Calculated properties

Q: What does r2SCAN + SOC give for lanthanum tungsten oxide (La<sub>2</sub>WO<sub>6</sub>) (P2<sub>1</sub>2<sub>1</sub>2<sub>1</sub>)?
A: The VB spin splitting is 0.00 meV, the valence-band spin-splitting strength α<sub>v</sub> is 0.05 eV Å and the magnitude of the conduction-band spin splitting is 0.00 meV.

Task: estimate the r2SCAN meta-GGA result for LaPdAuGe2 (I-4m2).
Answer: bulk modulus 108 GPa

Task: estimate the r2SCAN meta-GGA result for intermetallic YHf<sub>2</sub>Ir<sub>3</sub> (P4/mmm) (remark: metallic, and in good metals electrons carry most of the heat).
Answer: K/G 5.10, speed of sound (longitudinal) 3.80 km s⁻¹, v<sub>t</sub> 1.50 km s⁻¹, average sound velocity 1.70 km s⁻¹, Θ<sub>D</sub> 191 K and minimum lattice thermal conductivity 0.54 W m-1 K-1

Q: What does r2SCAN meta-GGA give for scandium aluminum antimonide (Sc<sub>10</sub>Al<sub>3</sub>Sb<sub>3</sub>) (P-62m)?
A: The ħω_p is 1.75 eV, the v<sub>F</sub>,rms is 2.00 ×10⁵ m/s, the product of electrical resistivity ρ and carrier mean free path λ is 34.5 ×10⁻¹⁶ Ω m², the ħω_p,min is 1.47 eV, the ω<sub>p</sub>,max is 1.87 eV and the resistivity × MFP along the best axis is 30.4 ×10⁻¹⁶ Ω m².

Task: estimate the r2SCAN meta-GGA result for intermetallic Sr<sub>3</sub>Ir<sub>4</sub>Ga<sub>4</sub> (I-43m).
Answer: unscreened intraband plasma energy 2.44 eV, lowest plasmon energy ħω_pl 12.93 eV, plasmonic quality factor −ε<sub>1</sub>/ε<sub>2</sub> at 633 nm 0.17, α<sub>s</sub> (opaque sample) 45 %, daylight transmittance of a 10 nm film 37 % and interband ε<sub>2</sub> averaged over 800–2500 nm 35

Q: What does r2SCAN meta-GGA give for Tm<sub>2</sub>Te<sub>4</sub>O<sub>11</sub> (C2/c)?
A: The m<sub>e</sub>*[010] is 2.0 m0, the electron effective mass at 3° from the c axis is 2.0 m0 and the effective mass of conduction electrons along a direction inclined 3° to the reciprocal lattice vector a* is 3.8 m0.

Task: estimate the r2SCAN meta-GGA result for intermetallic VRhIr (Cmcm).
Answer: volume-specific absorption cross-section σ<sub>abs</sub>/V of a small sphere in H₂O (400–700 nm) 6.3 μm²/μm³ and volume-specific absorption cross-section σ<sub>abs</sub>/V of a small sphere in H₂O (700–1350 nm) 2.5 μm²/μm³

Task: estimate the r2SCAN meta-GGA result for ordered YCu<sub>2</sub>Sn<sub>0.5</sub>Ge<sub>1.5</sub> (P-4m2).
Answer: unscreened intraband plasma energy 4.53 eV, minimum Drude plasma frequency over polarization directions 3.32 eV, lowest plasmon energy ħω_pl 15.06 eV, α<sub>s</sub> (opaque sample) 43 %, daylight transmittance of a 10 nm film 21 % and spectral extent of optical hyperbolicity 0.00 eV

Q: What does r2SCAN+rVV10 give for AlAtBr<sub>6</sub> (P2<sub>1</sub>)?
A: The E<sub>f</sub> is -0.71 eV/atom.

Q: What does r2SCAN meta-GGA give for Na5InS4 (P21/m)?
A: The single-crystal elastic constant C46 is -6.0 GPa.

Q: What does r2SCAN meta-GGA give for intermetallic SrCu<sub>2</sub>In<sub>4</sub> (Pnma)?
A: The resistivity × MFP, worst axis is 28.8 ×10⁻¹⁶ Ω m².

Q: What does r2SCAN+U give for cesium vanadium molybdenum oxide (CsVMo<sub>2</sub>O<sub>8</sub>) (P-3m1)?
A: The m<sub>n</sub>* parallel to the (001) plane is 10 m0.

Q: What does r2SCAN+U give for V<sub>2</sub>SiO<sub>4</sub> (Pnma)?
A: The slope of E<sub>g</sub> versus pressure is -1.2 meV/GPa, the computed band-gap deformation potential dE_g/d ln V is 0.17 eV, the computed direct-gap volume deformation potential a<sub>V</sub> is 0.26 eV, the slope of ln(magnetic moment) vs. ln(volume) is 0.15 and the modulus of hydrostatic compression is 140 GPa.

Q: What does r2SCAN+rVV10 give for intermetallic SrY<sub>5</sub>Bi<sub>6</sub> (C2/m)?
A: The density of electronic states at ε<sub>F</sub> is 0.21 per eV per atom.

Task: estimate the r2SCAN meta-GGA result for titanium nickel palladium arsenide (Ti<sub>3</sub>Ni<sub>3</sub>PdAs<sub>4</sub>) (Pm).
Answer: shortest Ni–As bond length 2.29 Å, shortest Pd–As bond length 2.45 Å and shortest Ti–As bond length 2.54 Å

Q: What does r2SCAN+rVV10 give for GeS (Amm2)?
A: The mean atomic volume is 21.4 Å3/atom.
Measurements on GeS (Pnma) find a volume of 20.54 Å³/atom (diffraction).

Q: What does r2SCAN shifted to the HSE06 gap give for lithium tantalum nitride (LiTaN<sub>2</sub>) (C2/c)?
A: The long-wavelength refractive index is 2.94, the electronic contribution to the dielectric constant is 8.64, the RI at 589 nm is 3.27, the long-wavelength birefringence is 0.252, the Δn at 589 nm is 0.340 and the absorption threshold for vertical transitions at α = 1 μm⁻¹ is 2.64 eV.

Q: What does r2SCAN+rVV10 give for PtAsS4 (C2/m)?
A: The single-crystal elastic constant C11 is 35.7 GPa, the single-crystal elastic constant C12 is 13.2 GPa, the single-crystal elastic constant C13 is 22.5 GPa, the single-crystal elastic constant C22 is 136 GPa, the single-crystal elastic constant C23 is 49.1 GPa and the single-crystal elastic constant C33 is 119 GPa.

Task: estimate the r2SCAN+rVV10 shifted to the HSE06 gap result for FrCeTe2 (R-3m).
Answer: long-wavelength refractive index 2.28, electronic contribution to the dielectric constant 5.21, RI at 589 nm 2.43, long-wavelength birefringence 0.077, Δn at 589 nm 0.112 and absorption threshold for vertical transitions at α = 1 μm⁻¹ 3.40 eV

Task: estimate the r2SCAN meta-GGA result for Ti6VIr5 (Cmmm).
Answer: spectral position of the reflectivity minimum 430 nm and minimum reflectance of the dip 49 %

Q: What does r2SCAN meta-GGA give for SrMgCuGe2 (I-4m2)?
A: The average volume of strontium atoms by Bader partitioning is 18.9 Å^3, the average volume of magnesium atoms by Bader partitioning is 6.5 Å^3, the average volume of copper atoms by Bader partitioning is 18.9 Å^3 and the average volume of germanium atoms by Bader partitioning is 29.3 Å^3.

Q: What does r2SCAN+rVV10 give for intermetallic PdPtBi<sub>4</sub> (P4/mmm)?
A: The ε<sub>2</sub> at 0.5 eV excluding the intraband (Drude) term is 127, the ε<sub>2</sub> at 0.75 eV excluding the intraband (Drude) term is 73, the ε<sub>2</sub> at 1 eV excluding the intraband (Drude) term is 33, the ε<sub>2</sub> at 1.25 eV excluding the intraband (Drude) term is 19, the ε<sub>2</sub> at 1.5 eV excluding the intraband (Drude) term is 14 and the ε<sub>2</sub> at 2 eV excluding the intraband (Drude) term is 17.

Q: What does r2SCAN meta-GGA give for barium calcium silicide (BaCa<sub>2</sub>Si<sub>2</sub>) (P2<sub>1</sub>/m)?
A: The ε<sub>2</sub> at 0.5 eV excluding the intraband (Drude) term is 9.5, the ε<sub>2</sub> at 0.75 eV excluding the intraband (Drude) term is 3.7, the ε<sub>2</sub> at 1 eV excluding the intraband (Drude) term is 3.5, the ε<sub>2</sub> at 1.25 eV excluding the intraband (Drude) term is 5.4, the ε<sub>2</sub> at 1.5 eV excluding the intraband (Drude) term is 8.5 and the ε<sub>2</sub> at 2 eV excluding the intraband (Drude) term is 13.

Task: estimate the r2SCAN meta-GGA result for intermetallic HfNb<sub>2</sub>Be<sub>9</sub> (R-3m).
Answer: shortest Be–Be bond length 2.19 Å, shortest Nb–Be bond length 2.63 Å and shortest Hf–Be bond length 2.65 Å